First-principles data

HSE06 hybrid DFT run on Ga4GeSb2Te (#121), (110) surface, terminated by half a plane of Sb, with Ga beneath, from the bulk band edges finished: ionization potential (IP) = 5.23 eV
r2SCAN with HSE06 band edges run on BaHfF6 (Cmme), interstitial Hf (remark: further charges may be stable) finished: transition level (+3/+4) above E_v = 5.62 eV, transition level (+3/+4) below E_c = 3.91 eV, triple donor level (+2/+3) above E_v = 6.60 eV, triple donor level (+2/+3) below E_c = 2.93 eV, double donor level (+1/+2) above E_v = 7.13 eV, double donor level (+1/+2) below E_c = 2.40 eV
r2SCAN meta-GGA run on Ca4N2S (#63), (001) surface, terminated by half a plane of CaS, with Ca beneath finished: surface formation energy = 0.93 J/m²
HSE06 hybrid DFT run on Cs3La(N3)6 (P-1), (001) surface, ending in N over N and CsN, from the bulk band edges finished: ionization potential (IP) = 5.73 eV
r2SCAN with HSE06 band edges run on BaHfSi3O9 (#188), F(O) defect, site 12l at 0.09 0.41 0.12 finished: transition level (-1/+1) above E_v = 5.18 eV, transition level (-1/+1) below E_c = 1.29 eV
r2SCAN meta-GGA run on A15 Nb3Au, (110) surface, Au-terminated, with Nb beneath and, on the other side, Nb-terminated, with Nb and Nb beneath finished: mean E_surf = 2.52 J/m², average of the principal surface stresses (mean of both faces, tension positive) = 2.1 N/m
HSE06 hybrid DFT run on magnesium oxide, V(O) defect finished: total magnetisation (charge state +2) = 0 Bohr magnetons, total magnetisation (charge state +1) = 1 Bohr magnetons, total magnetisation (charge state 0) = 0 Bohr magnetons
r2SCAN meta-GGA run on Y6WO12 (#148) finished: first-neighbor distance r(W–O) = 1.94 Å, first-neighbor distance r(Y–O) = 2.18 Å
HSE06 hybrid DFT run on gallium nitride, Be(Ga)-Li(Ga) (remark: the host may rearrange around Be_Ga–Li_Ga(0)) finished: metastable acceptor level (-1/0) above E_v = 1.20 eV, metastable acceptor level (-1/0) below E_c = 2.00 eV
r2SCAN meta-GGA run on ordered In0.5Al0.5P (#122) finished: computed direct band gap = 2.00 eV [experiment: In0.5Al0.5P (alloy, F-43m): smallest direct gap 2.69 eV (film, 5 K)]
r2SCAN+rVV10 run on AgHg2AlSe4 (#121) finished: first-neighbor distance r(Al–Se) = 2.40 Å, first-neighbor distance r(Ag–Se) = 2.64 Å, first-neighbor distance r(Hg–Se) = 2.66 Å
r2SCAN+rVV10 run on beryllium bromide (#72), (010) surface, Br-terminated, with Be beneath, from the bulk band edges finished: electron affinity χ = 1.48 eV
r2SCAN meta-GGA run on SmRu2Ge2 (#139), (101) surface, terminated by half a plane of Sm, with Ru beneath finished: surface formation energy = 2.07 J/m²
r2SCAN meta-GGA run on Co7Al12 (#2), (001) surface, Al-terminated, with Co beneath and, on the other side, Al-terminated, with 2 Al beneath finished: mean E_surf = 2.04 J/m², average of the principal surface stresses (mean of both faces, tension positive) = 1.4 N/m
r2SCAN meta-GGA run on MnRuO4 (#109), (100) surface, O-terminated, with MnRuO2 beneath finished: vertical relaxation of surface oxygen (negative towards the centre of the slab) = 0.03 Å
r2SCAN with HSE06 band edges run on STO (#74), Li(Sr) defect, in the growth that favours it most (remark: By its imaginary polar vibration the perfect crystal would distort at 0 K, and these numbers are for the undistorted form) finished: formation energy for E_F in the middle of the band gap = 1.11 eV